Computed values

At the r2SCAN+rVV10 level, monoclinic ScCo<sub>2</sub>Cd (C2/m) shows an electronic density of states near the Fermi level (within about 0.4 eV) of 0.681 states/eV per atom, a spin polarisation near the Fermi level of -42.33 % and a largest on-site spin moment of 1.384 μ_B.

At the PBEsol+D3(BJ) level, orthorhombic Mg<sub>6</sub>La<sub>4</sub>AgAu (Fmm2) shows an electronic density of states near the Fermi level (within about 0.4 eV) of 0.880 states/eV per atom.

According to PET-OMAD-S (machine-learned potential), orthorhombic Rb<sub>2</sub>Na<sub>2</sub>MgZn<sub>3</sub>P<sub>4</sub> (Fmm2) has a Hill-averaged shear modulus G<sub>H</sub> of 15.21 GPa, a Hill-averaged Young's modulus of 38.02 GPa, a frequency of the highest optical mode at Γ in the computed cell of 343.3 cm^-1, a VRH Poisson's ratio of 0.249, a polycrystalline longitudinal sound velocity of 3.665 km/s and a polycrystalline transverse sound velocity of 2.118 km/s.

According to TASK, Rb3KS2 (P-4m2) has a reciprocal of the direction-averaged inverse hole effective mass of 3.372 m_0.

According to PBEsol+D3, CsSe (P-6m2) has a computed energy band gap of 0.64 eV.

According to HSE06, orthorhombic Pb<sub>2</sub>CGe (Fmm2) (remark: doubtful: it includes the strain energy of another functional's geometry) has an enthalpy of formation of 0.66 eV atom⁻¹.

At the PBEsol level, beta-tellurium trioxide (+1.6% equibiaxial strain in (10-10), other strain components zero) shows an E<sub>strain</sub> of 5.619 meV/atom and an average in-plane stress (σ<sub>xx</sub> + σ<sub>yy</sub>)/2 (tensile > 0) of 4.663 GPa.

According to HSE06, SnHfO3 (R3m) has a computed direct band gap of 3.694 eV.

According to optB88-vdW, tetragonal W<sub>2</sub>NbIr (P4<sub>2</sub>/mmc) (remark: doubtful: it includes the strain energy of another functional's geometry) has an enthalpy of formation of -0.15 eV atom⁻¹.

According to HSE06, tetragonal Sc<sub>3</sub>TiAu<sub>4</sub> (P4/mmm) has an electronic density of states near the Fermi level (within about 0.2 eV) of 0.493 states/eV per atom, a spin polarisation near the Fermi level of -4.53 % and a largest on-site spin moment of 1.248 μ_B.

At the PBEsol level, orthorhombic Sr<sub>2</sub>HfS<sub>4</sub> (Pbam) ([010] axis strained uniaxially by -0.5%) shows a computed direct band gap of 1.279 eV.

According to PBEsol, Co4P4SeS3 (R3) has a static dielectric constant κ of 27.5.

At the MACE-MPA-0 (machine-learned potential) level, KHgBiBr3Cl3 (P1) shows a Hill-averaged shear modulus G<sub>H</sub> of 3.19 GPa, a Hill-averaged Young's modulus of 8.22 GPa, a VRH Poisson's ratio of 0.290, a polycrystalline longitudinal sound velocity of 1.658 km/s, a polycrystalline transverse sound velocity of 0.902 km/s and a Θ<sub>D</sub> (elastic) of 89.56 K.

As measured, Zr2Ni (I4/mcm) has a volume of 18.32 Å³/atom (diffraction). At the PBEsol level, C16 Zr<sub>2</sub>Ni shows a V/N of 17.7 Å^3/atom.

At the PBEsol level, tetragonal Ca<sub>2</sub>HFCl<sub>2</sub> (P-4m2) shows an electron effective mass m* of 0.59 m_0.

According to r2SCAN, tetragonal BaLaAgO<sub>4</sub> (I4mm) has a computed energy band gap of 0.00 eV.

At the r2SCAN+D3(BJ)-ATM level, tetragonal Cs<sub>2</sub>GeF<sub>2</sub>Cl<sub>4</sub> (I4/mmm) (+3% (001) biaxial strain) shows an average high-frequency dielectric constant of 2.385, a static refractive index n(0) averaged over directions of 1.544 and a refractive index difference n<sub>e</sub> − n<sub>o</sub> of -0.058.

According to PET-OMAD-S (machine-learned potential), orthorhombic ordered Hf<sub>0.75</sub>Ti<sub>0.25</sub>C (Pmmm) has a Hill-averaged shear modulus G<sub>H</sub> of 162.3 GPa, a Hill-averaged Young's modulus of 395.4 GPa, a VRH Poisson's ratio of 0.218, a polycrystalline longitudinal sound velocity of 6.345 km/s, a polycrystalline transverse sound velocity of 3.809 km/s and a Θ<sub>D</sub> (elastic) of 552.3 K.

At the PBEsol level, trigonal ordered Si<sub>0.5</sub>Ge<sub>0.25</sub>Sn<sub>0.25</sub> (P3m1) (-1% (10-10) biaxial strain) shows an E<sub>strain</sub> of 2.059 meV/atom and an average in-plane stress (σ<sub>xx</sub> + σ<sub>yy</sub>)/2 (tensile > 0) of -1.396 GPa.

At the GW (G₀W₀@r2SCAN) level, monoclinic K<sub>2</sub>CaCd<sub>2</sub>Te<sub>4</sub> (C2/m) shows a computed energy band gap of 2.55 eV.

According to PBEsol, orthorhombic ordered Mg<sub>0.5</sub>Zn<sub>0.5</sub>O (Pmmn) (remark: without LO-TO splitting) has a maximum zone-center phonon frequency (no LO-TO splitting) of 527 cm^-1.

Experimentally, Ga0.5Al0.5Sb (alloy, F-43m) has a Knoop hardness of 335 kgf/mm² (polycrystal). At the PET-OMAD-S (machine-learned potential) level, monoclinic ordered Ga<sub>0.5</sub>Al<sub>0.5</sub>Sb (P2/m) shows a Hill-averaged shear modulus G<sub>H</sub> of 25.58 GPa, a Hill-averaged Young's modulus of 64.85 GPa, a VRH Poisson's ratio of 0.267, a Vickers hardness predicted by an empirical model of 3.863 GPa, a polycrystalline longitudinal sound velocity of 4.088 km/s and a polycrystalline transverse sound velocity of 2.304 km/s.

At the rev-vdW-DF2 level, Ba2Ca2IBr7 (Cm) shows an electron effective mass m* of 0.39 m_0.

At the r2SCAN level, tetragonal ordered Mg<sub>0.4</sub>Cd<sub>0.6</sub>Se (I-4m2) shows a V/N of 27.8 Å^3/atom.